DFT results

MACE-MPA-0 (machine-learned potential) predicts that a neutral C-on-N antisite (site 3 of 3) in Ti6CN5 (space group P2/m) (24-atom cell, from the pure elements) has a formation energy of 1.70 eV.

DFT-PBEsol predicts that orthorhombic ordered Mg0.4Zn0.6O (space group Imm2) has a lattice constant a of 3.233 Å, a lattice constant b of 16.09 Å, a lattice constant c of 4.560 Å, a density of 4.548 g/cm³, a mean distance to the nearest neighbour of 1.970 Å and a mean distance from Mg to its 4 nearest neighbours of 1.969 Å.

rev-vdW-DF2 gives Bi_{Te} (site 1 of 4) in trigonal ordered W0.5Mo0.5Te2 (space group P-3m1) (1 in 24) (remark: doubtful) a lattice constant c of 28.16 Å.

DFT (r2SCAN) gives Zn_{Al} in cubic SnAlZr6 (space group Pm-3) (1 in 4) a lattice constant a of 5.586 Å, a mean distance from the doped site to its 12 nearest neighbours of 3.120 Å and a change in volume per atom of -0.229 %.

DFT (r2SCAN) gives neutral N_{i} in orthorhombic Co3PdSi8 (space group Cmmm) (24-atom cell, from the pure elements) a formation energy of 1.43 eV.

rev-vdW-DF2 predicts that a 2D sheet of 2H-WSSe (space group P63mc) (3 layers) has a hole mass (harmonic mean over directions) of 1.024 m_e.

DFT-PBEsol predicts that wakefieldite (VYO4) has a calculated widest gap near the Fermi level of 2.884 eV and a calculated gap between filled and empty levels of 2.884 eV. When it is measured, the optical gap is 3.78 eV (at an unstated temperature, by optical absorption, on a single crystal).

HSE06@PBE predicts that the (0001) facet of akimotoite (MgSiO3) (space group R-3) (18.3 Å film) has an electron affinity of 0.89 eV.

hybrid DFT (HSE06) predicts that monoclinic Ge5Si (space group Cm) has a calculated widest gap near the Fermi level of 0.834 eV and a calculated gap between filled and empty levels of 0.834 eV.

r2SCAN+D3(BJ) gives the (110) chalcopyrite GaCuSe2 surface (10.0 Å film) an ionization potential of 5.34 eV.

DFT-PBE gives Te substituting for Sb in In4SbAs3 (space group P-43m) (1 in 4) a calculated gap between filled and empty levels of 0.000 eV.

DFT-PBEsol gives Pb substituting for Ga in Ti2GaC MAX phase (space group P63/mmc) (1 in 8) a density of states within about 0.4 eV of the Fermi level of 0.358 states/eV per atom.

DFT-PBEsol gives the (010) orthorhombic Sn2Nb surface (space group Fddd) (9.8 Å film) a work function of 3.99 eV.

DFT (r2SCAN) gives L11 CuNi (remark: doubtful) a density of states within about 0.4 eV of the Fermi level of 0.862 states/eV per atom.

DFT-PBE gives the (110) surface of Cs2BrI (space group P4/mmm) (12.4 Å film) a calculated smallest direct gap of 3.619 eV.

DFT (r2SCAN) gives the (111) Cu surface (4.2 Å film) (remark: doubtful: it includes the strain energy of another functional's geometry) a surface energy of 1.52 J/m2. When Cu (Fm-3m) is measured, the mean surface energy is 1.7 J/m² (solid-vapor).

DFT-PBEsol gives the (100) surface of MoP2 (space group C2/m) (14.7 Å film) a mean distance to the nearest neighbour of 2.391 Å, a distance between the film's outermost nuclei of 12.98 Å and a shortest distance between two atoms of 2.207 Å.

DFT (LDA) predicts that the (11-20) rhombohedral Al4C3 surface (5.0 Å film) has an electron affinity of 4.54 eV.

DFT-PBEsol predicts that neutral Va_{N} in rhombohedral Al3NO3 (space group R-3m) (56-atom cell) has a net spin moment of the cell of 1 μB and a largest spin moment on one atom of 0.153 μB.

DFT-PBEsol predicts that the (001) monoclinic AlGaS3 surface (space group C2/m) (13.5 Å film) has an ionization potential of 6.50 eV.

HSEsol gives the (111) surface of diamond cubic Si (space group Fd-3m) (15.7 Å film, hydrogen-capped) a calculated band gap of 1.46 eV. Experiment gives bulk Si (diamond, Fd-3m) a band gap of 1.11 eV (298 K).

DFT-PBE predicts that the (100) tetragonal CoLaSi surface (space group P4/nmm) (8.1 Å film) has a mean distance to the nearest neighbour of 2.464 Å, a distance between the film's outermost nuclei of 6.389 Å and a shortest distance between two atoms of 2.273 Å.

DFT-PBEsol predicts that the (11-20) hexagonal RuMo surface (space group P-6m2) (12.3 Å film) has a mean distance to the nearest neighbour of 2.611 Å, a distance between the film's outermost nuclei of 10.71 Å and a shortest distance between two atoms of 2.531 Å.

PBE+D3(BJ) gives a sheet of HfSnS3Se (space group Cm) (2 layers) a mean distance to the nearest neighbour of 2.573 Å, a height between the outermost atoms of 9.011 Å and a mean spacing of the layers of 5.906 Å.

DFT-PBE predicts that B2SbAs (space group P-4m2) (remark: doubtful) has a static dielectric constant of 11.3.

DFT (r2SCAN) gives the (11-20) rhombohedral Ag surface (space group R-3m) (5.7 Å film) a density of states within about 0.2 eV of the Fermi level of 0.351 states/eV per atom.

MACE-MPA-0 (machine-learned potential) predicts that neutral Ag_{S} in orthorhombic Ag2S (space group Cmcm) (under -1% of biaxial strain in the (001) plane, 24-atom cell, S-rich) has a formation energy of 1.07 eV.

DFT (LDA) gives Ge2BiSbTe5 (space group Cm) (remark: doubtful: it includes the strain energy of another functional's geometry) a formation energy of -0.05 eV/atom.

DFT (LDA) predicts that the (001) monoclinic ZrO2 surface (space group P21/c) (10.4 Å film) has an electron affinity of 4.01 eV. Measurements on ZrO2 (phase not stated) find an electron affinity of 2.5 eV.

DFT-PBEsol predicts that the (10-10) rhombohedral AlCo surface (space group R-3m) (3.9 Å film) has a work function of 4.36 eV.

DFT-PBEsol gives neutral Va_{Cl} in cubic CdKCl3 (space group Pm-3m) (40-atom cell, from the pure elements) (remark: doubtful) a formation energy of 2.42 eV.

DFT-PBE predicts that monoclinic Al5GaAs2P4 (space group Cm) has a calculated band gap of 0.00 eV.